Calculated properties

Q: What does HSE06 give for Ba2P2O7 (C2/m)?
A: The average electron effective mass is 0.53 m_0.

Q: What does PBEsol give for BiO6Pb2Sc (Fm-3m)?
A: The calculated minimum vertical band gap is 1.996 eV.

Q: What does PET-OMat-S (machine-learned potential) give for AgCo3Cu3 (I4mm)?
A: The Voigt–Reuss–Hill shear modulus is 53.89 GPa, the polycrystalline Young's modulus (Hill) is 144.2 GPa, the elastic stiffness coefficient c11 is 246.2 GPa, the elastic stiffness coefficient c12 is 77.91 GPa, the elastic stiffness coefficient c13 is 128.8 GPa and the elastic stiffness coefficient c33 is 172.8 GPa.

Task: estimate the r2SCAN result for Ga4AlP5 (I-4m2).
Answer: average volume per atom 20.3 Å³/atom

Task: estimate the BLYP result for Al2STe2 (Imm2).
Answer: Voigt–Reuss–Hill shear modulus 14.01 GPa, polycrystalline Young's modulus (Hill) 33.63 GPa, VRH Poisson's ratio 0.200, longitudinal sound velocity vl (polycrystalline) 3.288 km s⁻¹ and transverse acoustic velocity vT in polycrystalline form 2.013 km s⁻¹

Task: estimate the PET-OMat-S (machine-learned potential) result for Cu5PPd (P4/mmm).
Answer: elastic stiffness coefficient c44 46.07 GPa, VRH Poisson's ratio 0.375, longitudinal sound velocity vl (polycrystalline) 4.702 km s⁻¹, transverse acoustic velocity vT in polycrystalline form 2.103 km s⁻¹ and ΘD (elastic) 298.7 K

Q: What does r2SCAN give for CaMgPd2Si2 (P-3m1)?
A: The average volume per atom is 18.2 Å³/atom.

Task: estimate the GAM result for GeYZr (P4/nmm).
Answer: average volume per atom 23.5 Å³/atom

Q: What does r2SCAN give for AgGaO4Zn2 (Ama2) (remark: doubtful: the gap is so narrow that the bands may be inverted)?
A: The hole effective mass mh* harmonically averaged over directions is 0.516 m_0.

Q: What does HSE06 give for CuNiPd4Sn2 (Pmmm)?
A: The calculated energy band gap is 0.00 eV.

Q: What does AM05 give for CsCl-type IrTi (at a pressure of 4 GPa)?
A: The average volume per atom is 14.4 Å³/atom.
In experiments on IrTi (P4/mmm) at ambient pressure, the volume is 15.21 Å³/atom (diffraction).

Q: What does HSE06+D3(BJ) give for Hf3S3Se2Te (Cm)?
A: The calculated energy band gap is 0.56 eV.

Task: estimate the MACE-MPA-0 (machine-learned potential) result for TiSi3C4 (Amm2).
Answer: bulk elastic modulus 186 GPa

Task: estimate the rev-vdW-DF2 result for NbSe7TeW3 (P3m1).
Answer: D(E) averaged from about 0.4 eV below to about 0.4 eV above EF 0.294 states/eV per atom

Q: What does HSE06+D3(BJ) give for C12H16NiO2Te8 (P-1)?
A: The E_f is 0.09 eV/atom.

Task: estimate the PBEsol result for Al2CrGe (I4/mmm) (under +5.4% shear between [100] and [001]).
Answer: D(E) averaged from about 0.4 eV below to about 0.4 eV above EF 0.550 states/eV per atom, max. atomic spin moment ms 2.051 Bohr magnetons, E(ε) − E(0) 6.567 meV atom⁻¹ and stress in shear 2.831 GPa